Simulation summary

crystal & space group & system & method & result & experimental value \\
\hline
GeNb$_9$O$_9$Cl$_{20}$F & Cm & - & r2SCAN meta-GGA & computed band-gap energy 1.04 eV & - \\
Rb2Ni2Se3O12 & P213 & temperature: 300 & Boltzmann equation in PET-OMat, on a structure that the potential relaxed and DFT didn't & MLIP-BTE ⟨κ$_{lat}$⟩ at 300 K 0.81 W/m·K; largest eigenvalue of the κ$_l$ tensor at 300 K (MLIP + BTE) 0.81 W/m·K; MLIP-BTE phonon thermal conductivity at 300 K, minimised over all directions 0.81 W/m·K; κ$_L$ anisotropy (max/min) at 300 K from the phonon BTE with an ML potential 1.00; κ$_L$,avg (300 K, isotopically pure, BTE, MLIP) 0.81 W/m·K; mean relative phonon linewidth at 300 K (BTE, machine-learning potential) 6.76 % & - \\
ordered MgSe$_{0.75}$S$_{0.25}$ & R3m & - & HSE06, on the structure from r²SCAN+rVV10, of the electrons alone, at long wavelengths & n (HSE06) 2.386; birefringence Δn calculated with HSE06 0.005 & - \\
MnFeGe$_2$ & P2$_1$ & j: 0.5, double counting: fixed, bands: r2scan, kelvin: 600 & r²SCAN+DMFT at 600 K with J = 0.5 eV and a fixed double counting, paramagnetic, with an assumed rate for phonons & DMFT resistivity in the paramagnetic state at 600 K 243 micro-ohm cm & - \\
Sc$_2$PbB & P6$_3$/mmc & - & GGA-PBEsol & volumetric mass density 6.50 g cm⁻³; energy above the convex hull of competing phases 363 meV atom⁻¹; N(E$_F$) 0.84 per eV per atom & - \\
(100) LiTaN$_2$ surface & I$\bar{4}$2d & - & r2SCAN meta-GGA & γ$_{surf}$ 1.71 J m-2 & - \\
Ag$_2$InBS$_4$ & I$\bar{4}$ & - & HSE06 hybrid DFT & computed band-gap energy 2.15 eV & - \\
GdNi$_2$O$_4$ & Fd$\bar{3}$m & - & r2SCAN meta-GGA & net magnetic moment μ 1.43 μB/atom & - \\
(11$\bar{2}$0) YCuZn$_2$Te$_4$ surface & R3m & - & r²SCAN+rVV10 & γ$_{surf}$ 0.56 J m-2 & - \\
Zn3GaAsS3 & Pmm2 & - & r²SCAN+rVV10 & B$_0$ 78 GPa & - \\
AgCdZn$_2$ & Cmcm & - & r²SCAN, from the Fermi surface & average plasma frequency 8.34 eV & - \\
CoZn3 & I4/mmm & - & r2SCAN meta-GGA & B$_0$ 131 GPa & - \\
(101) Be$_3$P$_2$Se$_2$ surface & I4$_1$/amd & - & r²SCAN+rVV10 & γ$_{surf}$ 0.96 J m-2 & - \\
Cu$_2$ZnGaSi$_2$P$_3$S$_3$ & P3$_1$ & carriers: electrons & HSE06 hybrid DFT & HSE06 electron effective mass along the lightest direction 0.24 m_0; largest principal electron effective mass (HSE06) 1.90 m_0; assured HSE06 electron DOS effective mass 1.93 m_0; HSE06 conduction-band complexity factor 13.3; assured electron Fermi-surface complexity factor N$_v$*K* at the HSE06 level 13.3; minimum vertical separation between the two lowest conduction bands near the CBM (HSE06) 0.01 eV & - \\
(100) ZnBr$_2$ surface & Ibam & - & r²SCAN+rVV10 & γ$_{surf}$ 0.11 J m-2 & - \\
2H-BaCoO$_3$ & P6$_3$/mmc & - & r²SCAN+U & mean atomic volume 13.2 Å³ per atom & BaCoO3 (P-6m2): volume = 13.11 Å³/atom (diffraction) \\